Simulation summary

Ag(BF4)2 [C2/m] by r2SCAN+rVV10 => volume per atom 11.4 Å^3/atom
C16H12FeN6S4 [P21/c] by r2SCAN+rVV10 => volume per atom 12.1 Å^3/atom
PtInGe [R-3m] by r2SCAN => volume per atom 19.9 Å^3/atom
C2H3AgN6O2 [P21/c] by r2SCAN+rVV10 => volume per atom 9.7 Å^3/atom; vs experimental value: volume = 10.10 Å³/atom (100 K, diffraction)
UC10O2N2H10Cl4 [P-1] by r2SCAN+rVV10 => volume per atom 12.6 Å^3/atom; vs experimental value: volume = 13.16 Å³/atom (298 K, diffraction)
NaBaVO4 [Cmcm] by r2SCAN => volume per atom 17.1 Å^3/atom
HfFeIrGa [F-43m] by r2SCAN => volume per atom 14.7 Å^3/atom
C16H18O6 [P-1] by r2SCAN+rVV10 => volume per atom 8.6 Å^3/atom; vs experimental value: volume = 9.42 Å³/atom (299 K, diffraction)
Cd5Mn3Cl16 [Cm] by r2SCAN+U+rVV10 => volume per atom 24.2 Å^3/atom
Mn3(P2O7)2 [P-1] by r2SCAN+U => volume per atom 12.8 Å^3/atom
Ag7SbSe6 [R3] by r2SCAN => volume per atom 22.6 Å^3/atom
SrRhSb [Pnma] by r2SCAN => volume per atom 23.7 Å^3/atom